Calculated properties

| Compound | Space group | Theory | Remark | Calculated band gap [eV] | experimental value |
|---|---|---|---|---|---|
| tetragonal MgSnSb2 | No. 141 | r²SCAN+rVV10 | - | 0.00 | - |
| monoclinic Y2GeP | No. 12 | HSE06 hybrid DFT | - | 0.00 | - |
| orthorhombic phosphorus sesquisulfide (P4S3) | No. 62 | HSE06 hybrid DFT | - | 3.07 | - |
| cubic silver tetracyanoborate (AgBC4N4) | No. 215 | HSE06 hybrid DFT | - | 5.94 | - |
| trigonal SrCd2Sb2 | No. 164 | r²SCAN+rVV10 | - | 0.38 | - |
| trigonal InSiS3 | No. 162 | r2SCAN meta-GGA | - | 1.75 | - |
| Cu2MgSiTeS3 | Cm | HSE06 hybrid DFT | - | 2.14 | - |
| Ag2GeO3 | P212121 | r2SCAN meta-GGA | - | 0.43 | Ag2GeO3 (phase not stated): band gap 1.8 eV |
| orthorhombic magnesium selenite (MgSeO3) | No. 62 | HSE06+D3 | - | 5.65 | - |
| cubic germanium tetrafluoride (GeF4) | No. 217 | HSE06 with spin-orbit coupling | - | 7.93 | - |
| trigonal TmAl2Ge2 | No. 164 | r2SCAN meta-GGA | 4f levels left out | 0.00 | - |
| CuGeAsTe | R3m | HSE06 hybrid DFT | - | 0.00 | - |
| Al3BP4 | P-43m | HSE06 hybrid DFT | - | 1.78 | - |
| Ag2O3 | Fdd2 | r²SCANh | - | 1.54 | - |
| double perovskite Ba2ScTaO6 | No. 225 | DD-r²SCANH with spin-orbit coupling | - | 5.45 | band gap 4.66 eV (powder, diffuse reflectance) |
| tetragonal CuHg3Se4 | No. 121 | r2SCAN meta-GGA | - | 0.00 | - |